According to MS2, BiSbSTe2 (space group R3m) (remark: doubtful: it includes the strain energy of another functional's geometry) has a formation energy from the elements of -0.18 eV/atom.
According to SevenNet-l3i5+D3(BJ) (machine-learned potential), InAlO3 (space group R3c) has an average volume per atom of 10.3 A^3/atom.
At the SevenNet-0+D3(BJ) (machine-learned potential) level, a (001) slab of GeSiO4 (space group #14) (film 4.7 angstroms in thickness) shows a surface energy per unit area of 1.08 J/m2.
According to DFT (PBEsol), YCo2Au2As2 (space group #6) has a magnetization M of 0.02 μB/atom.
According to DFT (PBE), a (010) slab of TaNbAsP (space group #44) (film 6.9 angstroms in thickness) has a surface energy per unit area of 2.39 J/m2.
According to DFT (PBE), Nb4MnC2S4 (space group #10) has a density of states within about 0.4 eV of the Fermi energy of 0.451 states/eV per atom, a spin polarisation near the Fermi level of -12.54 % and a largest local magnetic moment (spin contribution) of 1.649 μB.
At the PBE+D3 level, a nanosheet of CdI2-type tin diselenide (3-layer stack) shows a valence band maximum below the vacuum level of 6.03 eV.
At the r2SCAN meta-GGA level, a (110) slab of body-centered cubic niobium (film 18.7 angstroms in thickness) shows a work function of 4.59 eV. As measured, it has a work function of 4.63 eV ((110) face).